Calculated properties

Hf4AlN3 (space group P6_3/mmc) by DFT (PBE) → density 11.77 g/cm³, average nearest-neighbor distance ⟨dNN⟩ 2.339 Å, unit-cell edge length a 3.204 Å, c-axis lattice parameter 24.84 Å, average distance from the Hf site to its first coordination shell 2.265 Å
SnGeSi10 (space group Cm) by MACE-MPA-0 (machine-learned potential) → average volume per atom 21.8 Å³ per atom
1T-NbTe2 (space group P-3m1) by PET-OMat-S (machine-learned potential) (remark: doubtful: it includes the strain energy of another functional's geometry) → heat of formation -0.41 eV/atom
Ga2Al2SbAs3 (space group P-4m2) by DFT (PBEsol) → hole conductivity effective mass (directional harmonic mean) 0.128 m_0, arithmetic mean of the Voigt and Reuss shear moduli 37.16 GPa, isotropic Young's modulus in the Voigt–Reuss–Hill (VRH) scheme 93.63 GPa, C11 122.0 GPa, C12 24.89 GPa
W5Mo2 (space group Fmmm), under uniaxial strain of +1.2% in the [010] direction by DFT (PBEsol) → electronic density of states near the Fermi level (within about 0.2 eV) 0.528 states/eV per atom, energy difference ΔE with respect to the unstrained lattice 2.436 meV atom⁻¹, σ (uniaxial, tension positive) 4.248 GPa
InGa7Se7S (space group P3m1), under uniaxial strain of -1% in the [11-20] direction by PBE+D3(BJ) → unit-cell edge length a 3.786 Å, c-axis lattice parameter 32.09 Å, density 4.984 g/cm³, average nearest-neighbor distance ⟨dNN⟩ 2.473 Å, shortest center-to-vertex distance in the Se coordination polyhedron 2.478 Å, distance from Se to its farthest first-shell neighbor 2.488 Å
orthorhombic BaBr2 (space group Pnma) by HSE06@PBE → theoretical band gap Eg 5.55 eV
RuB2 (space group Fddd) by PET-OMat-S (machine-learned potential) → heat of formation -0.10 eV/atom
Ag5CuSn6 (space group P-3m1), -1.5% (0001) biaxial strain by PBE+D3(BJ) (remark: doubtful) → energy difference ΔE with respect to the unstrained lattice 4.501 meV atom⁻¹
Ta3W2Pt5 (space group P4/mmm) by DFT (PBEsol) → heat of formation -0.45 eV/atom
In3AlP4 (space group P-43m) by DFT (r2SCAN) → hole conductivity effective mass (directional harmonic mean) 0.259 m_0
Mg3Zn3TeS2Se3 (space group P31m) by DFT (PBE) → heat of formation -0.95 eV/atom
K2CuBiCl6 (space group Fm-3m) by DFT (PBEsol) → electron effective mass m* 0.38 m_0
Th2SbN2 (space group I4/mmm), -3% (001) biaxial strain by DFT (r2SCAN) → average volume per atom 22.0 Å³ per atom [experiment: unstrained Th2SbN2 (I4/mmm): volume = 22.25 Å³/atom (diffraction)]
LaNiBN (space group P4/nmm), +2.4% biaxial strain in the (110) plane by DFT (r2SCAN) → average volume per atom 13.4 Å³ per atom [experiment: unstrained LaNiBN (P4/nmm): volume = 13.29 Å³/atom (diffraction)]
NiPS3 (space group C2/m), +0.75% (001) biaxial strain by r²SCAN+rVV10 → highest spin magnetic moment among all atomic sites 1.418 μB [experiment: unstrained NiPS3 (C2/m): ordered moment = 1.05 μB (for Ni, by neutron diffraction)]
SiO2 (space group Pna21), -3% biaxial strain in the (001) plane by HSE06@PBE → theoretical band gap Eg 7.54 eV [experiment: unstrained SiO2 (quartz, P3121): band gap = 9.0 eV (approximate)]
rock-salt RbCl (space group Fm-3m) by DFT (PBEsol) → heat of formation -2.00 eV/atom [experiment: formation enthalpy = -435.4 kJ/mol (B1, 298.15 K)]
PbI4 (space group P-43m) by DFT (LDA) → theoretical band gap Eg 0.00 eV
AgCo7O8 (space group R-3m) by DFT (PBE) → unit-cell edge length a 5.886 Å, c-axis lattice parameter 15.61 Å, density 6.896 g/cm³, average nearest-neighbor distance ⟨dNN⟩ 2.029 Å, shortest center-to-vertex distance in the Ag coordination polyhedron 2.375 Å, distance from Ag to its farthest first-shell neighbor 2.375 Å
cubic K2AgSbCl6, at a pressure of 1 GPa by PET-OMat-S (machine-learned potential) (remark: without LO-TO splitting) → highest phonon wavenumber at q = 0 (without LO–TO splitting) 285 cm^-1
Hf2Zr2CN2 (space group R3m), +1.5% (0001) biaxial strain by DFT (PBEsol) → average volume per atom 13.8 Å³ per atom
Pb2ZrTiO6 (space group I4/m) by DFT (PBEsol) → hole conductivity effective mass (directional harmonic mean) 0.658 m_0
W2MoC2Si (space group Amm2), sheared by +6.75% between the [001] and [010] axes by DFT (PBE) → average nearest-neighbor distance ⟨dNN⟩ 2.257 Å, shortest center-to-vertex distance in the W coordination polyhedron 2.189 Å, distance from W to its farthest first-shell neighbor 2.222 Å